r2SCAN run on N2 V1 Y1 (P63/mmc) finished: volume = 11.2 Å³/atom
r²SCAN+rVV10 run on As3 K2 Mo3 (P-6m2) finished: volume = 24.4 Å³/atom
r2SCAN run on Ba2MgZn (P4/mmm) finished: volume = 37.9 Å³/atom
r2SCAN run on Ba1 O6 Sb1 Te1 (P312) finished: volume = 16.4 Å³/atom
r2SCAN run on Am1 F7 Pb1 (P21) finished: volume = 16.8 Å³/atom
r²SCAN+U run on Bi1 Co4 O8 (C2/m) finished: volume = 11.6 Å³/atom
r²SCAN+rVV10 run on Br3 Cl1 H2 Np2 (P3m1) finished: volume = 23.1 Å³/atom
r2SCAN run on As6 Ca3 Sc2 Zr1 (C2/m) finished: volume = 23.3 Å³/atom
r²SCAN+rVV10 run on Bi2 Sn2 Y5 (Cmce) finished: volume = 28.9 Å³/atom
r2SCAN run on Ge1 Si1 V6 (Pm-3) finished: volume = 13.0 Å³/atom
r2SCAN run on Fe3 Ge5 La2 (C2/m) finished: volume = 18.3 Å³/atom
r2SCAN run on Cu1 Mo1 Pt4 (C2/m) finished: volume = 14.7 Å³/atom
r2SCAN run on FeCo5In4 (P4/mmm) finished: volume = 14.3 Å³/atom
r2SCAN run on RbPrNb2O7 (Imma) finished: volume = 15.2 Å³/atom
r2SCAN run on Ba1 Fe1 H8 Mn2 (P-3) finished: volume = 10.1 Å³/atom
r2SCAN run on B1 Co1 Mg1 (P4/nmm) finished: volume = 11.5 Å³/atom
r2SCAN run on Fr1 N2 V1 (Fd-3m) finished: volume = 18.4 Å³/atom
r2SCAN run on Pb1 Sr2 (Pnma) finished: volume = 39.1 Å³/atom; vs measured: volume 38.47 Å³/atom (diffraction)
r²SCAN+rVV10 run on C8H14Cl2Cu2N4S2 (P21/c) finished: volume = 11.2 Å³/atom; vs measured: volume 11.77 Å³/atom (296 K, diffraction)
r2SCAN run on Pd3 Pt3 Y2 (Pmmm) finished: volume = 17.2 Å³/atom
r²SCAN+rVV10 run on Ba6 Br3 S2 Sb1 (C2/m) finished: volume = 36.1 Å³/atom
r2SCAN run on O3 P1 Rb2 (C2/m) finished: volume = 20.0 Å³/atom
r2SCAN run on Al1 Sc2 (P63/mmc) finished: volume = 21.3 Å³/atom
r2SCAN run on Ca4 O9 V2 (P-3c1) finished: volume = 12.4 Å³/atom